Compound, Symmetry, measured, Theory, Result
B2 YMg, -, "a = 3.8 Å (cubic, phase in as-cast multiphase Mg-Ca-Mn-Zr-Y alloy, XRD)", r2SCAN, cell parameter a 3.813 Å
FeB-type titanium monosilicide, Pnma, "a = 6.55, b = 3.64, c = 4.99 Å (published cell of synthetic TiSi, on the paper's own axes)", revTPSS, cell parameter a 6.461 Å; b lattice parameter 3.623 Å; unit-cell edge length c 4.975 Å
Mn2O3, Pbca, "a = 9.412, b = 9.418, c = 9.423 Å (diffraction, on the paper's own axes)", LAK, cell parameter a 9.515 Å; b lattice parameter 9.521 Å; unit-cell edge length c 9.484 Å
NaGe3P3, Pmc2_1, "a = 3.628, b = 8.407, c = 10.332 Å (93 K, diffraction, on the paper's own axes)", RPBE, cell parameter a 3.695 Å; b lattice parameter 8.657 Å; unit-cell edge length c 10.781 Å
zinc-blende indium phosphide, F-43m, a = 5.86 Å (cubic), HSE06+D3, cell parameter a 5.831 Å
magnesium tetraboride, Pnma, "a = 5.464, b = 4.428, c = 7.472 Å (diffraction, on the paper's own axes)", PBE0, cell parameter a 5.444 Å; b lattice parameter 4.371 Å; unit-cell edge length c 7.419 Å
SnP2S6, R3, "a = 5.999, c = 19.424 Å (layered rhombohedral R3, hexagonal setting)", optB86b-vdW, cell parameter a 6.029 Å; unit-cell edge length c 19.346 Å
corundum-type titanium(III) oxide, R-3c, "a = 5.149, c = 13.642 Å (corundum, 298 K)", LAK, cell parameter a 5.162 Å; unit-cell edge length c 13.794 Å
CeCo3B2, P6/mmm, "a = 5.061, c = 3.038 Å (diffraction)", rVV10, cell parameter a 5.071 Å; unit-cell edge length c 3.038 Å
tetragonal thallium monoselenide, -, "a = 8.02, c = 7 Å (TlSe type, normal conditions)", AM05, cell parameter a 8.063 Å; unit-cell edge length c 7.007 Å
ordered Ba0.5Sr0.5TiO3, Fm-3m, -, revTPSS, cell parameter a 7.915 Å
rhombohedral Bi2Te3, R-3m, "a = 4.376, c = 30.39 Å (trigonal)", SCAN, cell parameter a 4.402 Å; unit-cell edge length c 32.038 Å